DFT results

1. AlInLi2Se4 (I-4): HISS volume 24.4 Å³/atom
2. Au7Sn (Fm-3m): MACE-MPA-0 (machine-learned potential) longitudinal speed of sound in a polycrystal 2.813 km/s, transverse speed of sound in a polycrystal 0.782 km/s, elastic Debye temperature 99.95 K
3. Rh2Ir (I4/mmm): MS2 calculated band gap 0.00 eV
4. Pt2HfS5Se (P3m1): rVV10 (remark: doubtful: the gap is so narrow that the bands may be crossed or inverted) calculated smallest direct gap 0.905 eV
5. ZnSe, +2% equibiaxial strain in (110): PBEsol (remark: without LO-TO splitting) top optical phonon 203 cm-1; vs lab value: unstrained ZnSe (zinc blende, F-43m): highest zone-centre phonon = 205 cm⁻¹ (powder, 300 K, Raman scattering)
6. Mg2SiO4 (I-42d): HSE06 calculated smallest direct gap 6.366 eV; vs lab value: Mg2SiO4 (forsterite, Pnma): band gap = 7.8 eV
7. In3Al3Co4Mn2 (I4/mmm): PBEsol energy of formation -0.09 eV/atom
8. La3Zn3SiGe2 (R32): LDA volume 21.7 Å³/atom